Simulation summary

CuC4N3 in C2/c / r2SCAN+rVV10 (remark: without LO-TO splitting) / highest Γ-point phonon frequency 2294 cm-1
Na2PdS2 in Cmc21 / r2SCANh / calculated bandgap energy 1.88 eV
NiCrO3 in R-3 / r²SCAN / ρ 5.62 g/cm3 / Fermi-level density of states 0.215 per eV per atom
KMnSbF6 in C2/m / r2SCAN+rVV10 / ΔEf -2.76 eV per atom
BaLa2PtO5 in P4/mbm / PBE / mean atomic volume 16.0 Å3/atom; vs lab value: volume 15.73 Å³/atom (diffraction)
Pu3Pb in Pm-3m / r²SCAN / mean atomic volume 27.9 Å3/atom; vs lab value: volume 26.57 Å³/atom (diffraction)
Mg2MnO3 in P2/c / r2SCAN+U / maximum atomic magnetic moment μ_max 4.23 Bohr magnetons / saturation magnetic polarisation Js 0.00 T / energy gain of the FM state over the most stable alternative spin configuration -49.6 meV per magnetic atom
LiBe2MnN4 in Pmn21 / PBE / ΔEf -0.41 eV per atom
HgHfN2 in R-3m / r2SCAN+rVV10 / ρ 11.39 g/cm3 / E_hull (compound itself excluded from the hull) 279 meV atom⁻¹ / E_coh per atom 5.13 eV per atom
AlOCl in Pca21 / HSE06+D3 / calculated minimum direct band gap 5.69 eV / ρ 2.38 g/cm3 / E_hull (compound itself excluded from the hull) 63 meV atom⁻¹; vs lab value: AlOCl (Pmmn): density 2.6 g/cm³ (powder, X-ray density, X-ray diffraction)
Cs2Co2O5 in R-3c / r²SCAN / calculated bandgap energy 1.28 eV
HgNiMn2Se4 in Pmn21 / r²SCAN / ρ 5.76 g/cm3 / E_hull (compound itself excluded from the hull) 60 meV atom⁻¹ / E_coh per atom 3.28 eV per atom / Fermi-level density of states 0.05 per eV per atom
BiRhSe2S in Pnma / HSE06 / calculated minimum direct band gap 1.59 eV
GdBeSi in I41md / r²SCAN / maximum atomic magnetic moment μ_max 7.19 Bohr magnetons / saturation magnetic polarisation Js 1.65 T / absolute spin polarisation at the Fermi level 45 % / energy gain of the FM state over the most stable alternative spin configuration 4.5 meV per magnetic atom
ordered CsI2.5Br0.5 in Pm / HSE06 / calculated minimum direct band gap 3.08 eV / ρ 3.40 g/cm3 / E_hull (compound itself excluded from the hull) 10 meV atom⁻¹
K2TiIrO6 in Fm-3m / r2SCAN+U / mean atomic volume 11.8 Å3/atom
Zr2TiSe2S4 in P-3m1 / r2SCAN+D4 / net spin moment 0.00 μB per atom
Ti3TlN in Pm-3m / r²SCAN / maximum atomic magnetic moment μ_max 0.48 Bohr magnetons / saturation magnetic polarisation Js 0.00 T / absolute spin polarisation at the Fermi level 0.0 % / energy gain of the FM state over the most stable alternative spin configuration -14 meV per magnetic atom
KGaS2 in I-42d / r2SCAN+rVV10 / ρ 2.93 g/cm3 / E_coh per atom 3.71 eV per atom
Na2CrCl4 in P21/c / r2SCAN+U+rVV10 / mean atomic volume 22.0 Å3/atom; vs lab value: volume 22.69 Å³/atom (diffraction)
Co2AlB2 in Cmmm / PBE / ρ 6.12 g/cm3 / E_hull (compound itself excluded from the hull) 57 meV atom⁻¹ / E_coh per atom 5.53 eV per atom / Fermi-level density of states 0.59 per eV per atom
Li2SiN2 in P212121 / HSE06 / calculated bandgap energy 4.94 eV
Mg4Ir4SiC in C2, spin-unpolarized / r²SCAN / B0 134 GPa
LiSbO3 in C2/c / r²SCAN / mean atomic volume 11.6 Å3/atom; vs lab value: LiSbO3 (Pnna): volume 10.78 Å³/atom (diffraction)
SrFe2O6 in P-31m / r²SCAN / maximum atomic magnetic moment μ_max 2.30 Bohr magnetons / saturation magnetic polarisation Js 0.00 T / energy gain of the FM state over the most stable alternative spin configuration -105 meV per magnetic atom
MnMoO4 in I41/a / r²SCAN / ρ 5.26 g/cm3 / E_hull (compound itself excluded from the hull) 51 meV atom⁻¹ / E_coh per atom 5.48 eV per atom; vs lab value: MnMoO4 (α, C2/m): density 4.05 g/cm³ (297 K, pycnometry)
YScMgCd in F-43m / r²SCAN / ρ 4.58 g/cm3 / E_hull (compound itself excluded from the hull) 18 meV atom⁻¹ / E_coh per atom 2.94 eV per atom / Fermi-level density of states 0.92 per eV per atom
Th3Ni3P4 in I-43d / r²SCAN / calculated bandgap energy 1.08 eV
Pb2BiSbO6 in R3 / HSE06 / calculated bandgap energy 3.04 eV
Ti5S8 in P-3m1 / r²SCAN / net spin moment 0.11 μB per atom
ZrCl3 in P6322 / r2SCAN+rVV10 / mean atomic volume 24.7 Å3/atom; vs lab value: ZrCl3 (C2/m): volume 40.84 Å³/atom (diffraction)
LuS2 in P21/c / PBE / ρ 6.87 g/cm3 / E_hull (compound itself excluded from the hull) 81 meV atom⁻¹ / E_coh per atom 5.04 eV per atom